A neutral Si vacancy (site 3 of 3) in Y2Co4Si3P in P4mm (40-atom cell) was studied in GGA-PBEsol (remark: doubtful: the average over energy may be far from the value at the Fermi level itself, and can even change the other way), where its spin polarization near EF equals 7.79 %. a (10-10)-oriented HfPdIn surface in P-62m (19.7 Å thick film) was studied in r²SCAN, where its calculated bandgap energy equals 0.0 eV. Within PBEsol+DMFT, RuGeSi in P4/nmm is found to have a largest local d moment surviving at long times in the paramagnet of 0.085 μB, a maximum instantaneous local moment of a d shell of 1.413 μB and a quasi-particle mass in units of the bare band mass of 1.089. An Al_Hg center (site 3 of 3) in Cd2Hg3Zn2Te7 in P1 (sublattice concentration 1/6) was studied in WC, where its calculated E_LUMO − E_HOMO equals 0.000 eV. Within r²SCAN, Bi substituting for Pb (7-fold site) in Pb3Zr2TiO9 in Cm (1 in 9) is found to have a calculated largest eigenvalue gap in the neighborhood of the Fermi level of 2.862 eV and a calculated E_LUMO − E_HOMO of 0.000 eV. Ti substituting for Pt in Pt3Al in Pm-3m (4.17% Ti) was studied in TPSS, where its DOS near EF (about ±0.4 eV) equals 0.462 states/eV per atom. Ge substituting for O in wurtzite BeO in P63mc (1 in 24) was studied in r²SCAN (remark: doubtful: two programs disagree under PBEsol), where its maximum atom-resolved spin moment equals 0.764 μB. LaBiTe in Pnma was studied in r²SCAN, where its electron effective mass equals 0.45 m_0. Within r²SCAN, Lu substituting for Ti (8-fold site) in Ti5Sn3 in P63/mcm (1 in 20) is found to have a DOS near EF (about ±0.4 eV) of 0.844 states/eV per atom. ordered AuAl0.5Ga0.5S2 in I222 was studied in revTPSS, where its electron effective mass equals 0.34 m_0. Sc8C4Sb2AsP in Imm2 was studied in GGA-PBEsol, where its theoretical density equals 4.746 g cm⁻³, its mean NN distance equals 2.433 Å, its lattice parameter a equals 3.377 Å, its lattice constant b equals 26.98 Å, its c-axis length equals 5.815 Å and its average bond length from As to its 6 closest atoms equals 2.748 Å. Within MS1, Sr2SnO4 in Cmce is found to have a calculated largest eigenvalue gap in the neighborhood of the Fermi level of 3.619 eV and a calculated E_LUMO − E_HOMO of 3.619 eV. In the lab, it shows an optical gap of 4.6 eV (roughly, at an unstated temperature, by optical absorption). W substituting for Nb (14-fold site) in Nb8V in I4/mmm (12.5% W) was studied in r²SCAN, where its lattice parameter a equals 9.779 Å, its c-axis length equals 3.245 Å, its mean dopant–neighbour distance over the 14 closest atoms equals 2.974 Å and its relative change in volume per atom equals -1.601 %. a (110)-oriented Rh3Cu7 surface in C2/m (3.5 Å thick film) was studied in HSE, where its DOS near EF (about ±0.2 eV) equals 0.528 states/eV per atom. Within GGA-PBEsol, CuGa2AsTe2 in F222 (remark: doubtful: it relaxed to a cell whose proportions differ from the given one's by over 8%) is found to have a K0 of 60 GPa. A Zn_In center in Sc2InAlC in P4/mmm (with 12.5% zinc) was studied in BEEF-vdW, where its DOS near EF (about ±0.4 eV) equals 0.323 states/eV per atom. Within HSE, a V_Ta^0 center (14-fold site) in Ta4Cr3 in P6/mmm (Cr-rich limit, 28-atom supercell) (remark: doubtful: it includes the strain energy of another functional's geometry) is found to have an energy of formation of 4.4 eV. a (001)-oriented InSnI3 surface in C2/m (11.6 Å thick film) was studied in GGA-PBEsol, where its electron affinity χ equals 3.7 eV. Within vdW-DF2, a V_Pd^0 center in NbPd4 in I4/m (40-atom supercell) is found to have a DOS near EF (about ±0.4 eV) of 0.752 states/eV per atom. Within r²SCAN, a (100)-oriented Ag8P surface in I4/mmm (8.6 Å thick film) (remark: doubtful) is found to have a work function Φ of 4.4 eV. A Br_S center (next to 2 Ca and 4 Sn) in CaSn3S4 in Cmmm (sublattice concentration 1/16) was studied in GGA-PBEsol, where its ΔE_sub equals 0.6 eV. Within GGA-PBEsol, a (001)-oriented Ti3V surface in Cmcm (8.5 Å thick film) is found to have a γ_surf of 2.0 J m-2. a (010)-oriented YTaN2O surface in Pmc2_1 (12.2 Å thick film) was studied in AM05 (remark: doubtful: it includes the strain energy of another functional's geometry), where its γ_surf equals 0.9 J m-2. Within DFT-LDA, a Ti_Pt center in PtTe2 in P-3m1 (with 16.7% titanium) is found to have a DOS near EF (about ±0.4 eV) of 0.515 states/eV per atom, a spin polarization near EF of 9.65 %, a total spin magnetic moment of the cell of 0.334 μB and a maximum atom-resolved spin moment of 0.297 μB.